alpha-germanium by PBE → ρ 5.057 g/cc, mean nearest-neighbour distance 2.493 Å, cell length a 5.757 Å, average distance from the Ge site to its 4 nearest neighbors 2.493 Å [measured: density 5.327 g/cm³ (diamond, 298 K), a = 5.658 Å (diamond, table headed low temperature)]
Nb3V3Mn2 [R3m] by PBE → ρ 7.802 g/cc, mean nearest-neighbour distance 2.603 Å, cell length a 4.331 Å, length of lattice vector c 21.28 Å, average distance from the Mn site to its 14 nearest neighbors 2.831 Å
AgBiO2 [P4mm] by PBE → ρ 8.820 g/cc, mean nearest-neighbour distance 2.288 Å, cell length a 4.086 Å, average distance from the Ag site to its 4 nearest neighbors 2.345 Å
vacancy-ordered double perovskite cesium tin(IV) iodide by r²SCAN → ρ 4.586 g/cc, mean nearest-neighbour distance 3.174 Å, cell length a 11.84 Å, mean first-shell distance at the I site 2.885 Å [measured: a = 11.67 Å]
monoclinic Sc2InBiO6 [Cm] by PBEsol → ρ 6.724 g/cc, mean nearest-neighbour distance 2.099 Å, cell length a 12.78 Å, lattice constant b 3.284 Å, length of lattice vector c 6.778 Å, cell angle beta (conventional cell) 117.7 deg
orthorhombic ordered In0.75Ga0.25As0.25P0.75 [Pmm2] by PBEsol → ρ 4.895 g/cc, mean nearest-neighbour distance 2.498 Å, cell length a 4.107 Å, lattice constant b 4.120 Å, length of lattice vector c 11.67 Å, average distance from the P site to its 4 nearest neighbors 2.518 Å
tetragonal Li2VF6 [P42/mnm] by PBEsol → ρ 3.167 g/cc, mean nearest-neighbour distance 1.878 Å, cell length a 4.587 Å, length of lattice vector c 8.911 Å, average distance from the V site to its 6 nearest neighbors 1.851 Å [measured: a = 4.6, c = 8.966 Å (powder X-ray diffraction)]
hexagonal Cd3PAs [P-6m2] by PBEsol → ρ 5.874 g/cc, mean nearest-neighbour distance 2.577 Å, cell length a 4.302 Å, length of lattice vector c 7.815 Å, mean first-shell distance at the Cd site 2.693 Å
MoSiC2 [P-4m2] by PBE → ρ 5.179 g/cc, mean nearest-neighbour distance 1.949 Å, cell length a 3.143 Å, length of lattice vector c 4.805 Å, average distance from the Mo site to its 4 nearest neighbors 2.041 Å
γ-silicon nitride, -0.8% biaxial strain in the (001) plane by PBEsol → ρ 4.061 g/cc, mean nearest-neighbour distance 1.797 Å, shortest N–X distance (X in the first shell) 1.769 Å, longest N–neighbour distance in the first coordination sphere 1.885 Å, out-of-plane strain ε_⊥ for the (001) orientation 0.573 % [measured: unstrained Si3N4 (γ, Fd-3m): density 4 g/cm³]
orthorhombic PtCu [Amm2] by PBEsol (remark: doubtful) → ρ 15.14 g/cc [measured: PtCu (rhombohedral mineral, R-3m): density 15.63 g/cm³ (calculated from X-ray cell)]
rhombohedral ordered RuSn0.75Si0.25 [R3] by PBE → ρ 9.858 g/cc, mean nearest-neighbour distance 2.533 Å, cell length a 7.327 Å, length of lattice vector c 8.571 Å, average distance from the Sn site to its 13 nearest neighbors 2.948 Å
cubic V2GaO4 [Fd-3m], -2% biaxial strain in the (110) plane by LDA → ρ 5.865 g/cc, mean nearest-neighbour distance 1.860 Å, shortest O–X distance (X in the first shell) 1.802 Å, longest O–neighbour distance in the first coordination sphere 2.005 Å, out-of-plane strain ε_⊥ for the (110) orientation 2.564 %
trigonal ordered WTiSe3.5Te0.5 [P3m1] by rev-vdW-DF2 → ρ 7.269 g/cc, mean nearest-neighbour distance 2.574 Å, cell length a 3.412 Å, length of lattice vector c 25.92 Å, average distance from the Ti site to its 6 nearest neighbors 2.559 Å
rhombohedral CoNi2Fe2 [R3m] by PBEsol → ρ 8.934 g/cc, mean nearest-neighbour distance 2.465 Å, cell length a 2.466 Å, length of lattice vector c 30.48 Å, average distance from the Fe site to its 12 nearest neighbors 2.476 Å
tetragonal LuYAl2O6 [I-42m] by PBEsol → ρ 6.997 g/cc, mean nearest-neighbour distance 1.949 Å, cell length a 5.162 Å, length of lattice vector c 7.372 Å, average distance from the Lu site to its 12 nearest neighbors 2.601 Å
NaCl-type silver chloride, +1% biaxial strain in the (001) plane by LDA → ρ 6.143 g/cc, mean nearest-neighbour distance 2.649 Å, shortest Cl–X distance (X in the first shell) 2.649 Å, longest Cl–neighbour distance in the first coordination sphere 2.704 Å, out-of-plane strain ε_⊥ for the (001) orientation -1.059 % [measured: unstrained AgCl (face centered cubic, Fm-3m): density 5.56 g/cm³]
cubic aluminum monoxide [F-43m] by LDA → ρ 3.244 g/cc, mean nearest-neighbour distance 1.926 Å, cell length a 4.448 Å, average distance from the Al site to its 4 nearest neighbors 1.926 Å
Ga2O3 [Cc] by LDA → ρ 4.796 g/cc, mean nearest-neighbour distance 1.835 Å, cell length a 9.463 Å, lattice constant b 5.833 Å, length of lattice vector c 5.202 Å, cell angle beta (conventional cell) 115.3 deg [measured: Ga2O3 (α, R-3c): density 6.4 g/cm³]
orthorhombic BaPbZrNbO6 [Pmmm] by PBEsol → ρ 7.446 g/cc, mean nearest-neighbour distance 2.201 Å, cell length a 4.113 Å, lattice constant b 5.780 Å, length of lattice vector c 5.859 Å, average distance from the Nb site to its 6 nearest neighbors 2.027 Å
CaSrZr2O6 [Cmmm] by PBE → ρ 4.861 g/cc, mean nearest-neighbour distance 2.194 Å, cell length a 8.111 Å, lattice constant b 8.180 Å, length of lattice vector c 4.182 Å, shortest Zr nearest-neighbor distance 2.091 Å
TaAl [P-6m2] by PBEsol → ρ 10.23 g/cc, mean nearest-neighbour distance 2.848 Å, cell length a 2.911 Å, length of lattice vector c 4.599 Å, shortest Al nearest-neighbor distance 2.848 Å
trigonal ordered AlSe0.25S0.75 [P3m1] by PBE+D3(BJ) → ρ 2.654 g/cc, mean nearest-neighbour distance 2.345 Å, cell length a 3.589 Å, length of lattice vector c 15.88 Å, average distance from the Al site to its 4 nearest neighbors 2.402 Å
cubic manganese(II) chloride [Fm-3m] by rev-vdW-DF2 (remark: not the ground state) → ρ 3.347 g/cc, mean nearest-neighbour distance 2.727 Å, cell length a 6.297 Å, shortest Mn nearest-neighbor distance 2.727 Å [measured: MnCl2 (R-3m): density 2.98 g/cm³ (given as specific gravity)]